DFT results

| crystal | symmetry | system | functional | result | measured |
|---|---|---|---|---|---|
| trigonal ScBN$_2$ | P3m1, no. 156 | - | HSE06 | calculated lowest direct bandgap 3.214 eV; directional harmonic mean hole mass ⟨1/m$_h$*⟩⁻¹ 1.062 m₀ | - |
| cubic Cu$_4$Al | P2$_1$3, no. 198 | +3% isotropic strain within the (001) plane | r2SCAN | mean atomic volume 12.5 Å³/atom | - |
| tetragonal Cs$_3$Na$_2$Cl$_3$IBr | I-4m2, no. 119 | - | HSE06 | formation energy per atom -1.82 eV atom⁻¹ | - |
| rhombohedral uranyl difluoride | R-3m, no. 166 | - | rVV10 | mean atomic volume 15.6 Å³/atom | volume 16.03 Å³/atom (diffraction) |
| hexagonal Mg$_3$PtGa$_3$Ge$_2$ | P-62m, no. 189 | - | r2SCAN | cell parameter a 6.755 Å; lattice parameter c 4.000 Å; ρ$_{calc}$ 6.540 g/cm3; mean distance to the closest neighbouring atom 2.629 Å | - |
| monoclinic La$_4$Y$_2$C$_3$Se$_3$ | C2/m, no. 12 | - | r2SCAN | formation energy per atom -1.30 eV atom⁻¹ | - |
| triclinic C$_{14}$H$_{22}$CuN$_4$ | P-1, no. 2 | at p = 1 GPa | optB88-vdW+U | maximum atom-resolved spin moment 0.584 μB | - |
| C15 ScNi$_2$ | - | under uniaxial strain of -1% in the [001] direction | r2SCAN-L | calculated energy gap 0.00 eV | - |
| tetragonal MgTiRh$_4$Zn$_2$ | P4/mmm, no. 123 | P4/mmm ordering, 100% unlike pairs | WC | density of states within about 0.4 eV of the Fermi energy 0.426 states/eV per atom | - |
| 4Hb-TaSe2 | P63/mmc | -2.4% uniaxial strain along [11-20] | LDA | density of states within about 0.4 eV of the Fermi energy 0.550 states/eV per atom | - |
| orthorhombic tetraindium triselenide | Pnnm, no. 58 | sheared by +1.8% between the [010] and [001] axes | PET-MAD-S 1.6 (machine-learned potential) | E(ε) − E(0) 0.672 meV/atom; shear stress 0.419 GPa | - |
| tetragonal Pb$_2$ZnSnTe$_4$ | P4/mmm, no. 123 | at p = 1.5 GPa | r2SCAN | calculated energy gap 0.00 eV | - |